First-principles data

high-temperature LaBO$_{3}$ was studied in PBE0, where its E$_{g}$ (PBE0) equals 7.02 eV. Within PBE0, CsSrI$_{3}$ [Pnma] is found to have an E$_{g}$ (PBE0) of 5.78 eV. K$_{2}$SrCl$_{4}$ [I$\bar{4}$2d] was studied in PBE0, where its E$_{g}$ (PBE0) equals 7.41 eV. tetragonal LaOCl [P4/nmm] was studied in PBE0, where its E$_{g}$ (PBE0) equals 6.44 eV. Within PBE0, Na$_{32}$O$_{15}$ [Im$\bar{3}$m] is found to have an E$_{g}$ (PBE0) of 2.27 eV. BaHfN$_{2}$ [P4/nmm] was studied in PBE0, where its E$_{g}$ (PBE0) equals 2.99 eV. Experiment gives BaHfN2 (P4/nmm) a band gap of 2.17 eV (polycrystal, optical absorption edge). Zn(CN)2 [P-43m] was studied in PBE0, where its E$_{g}$ (PBE0) equals 8.48 eV. Within PBE0, NaPaKr$_{2}$Cl$_{6}$ [Fm$\bar{3}$m] is found to have an E$_{g}$ (PBE0) of 4.99 eV.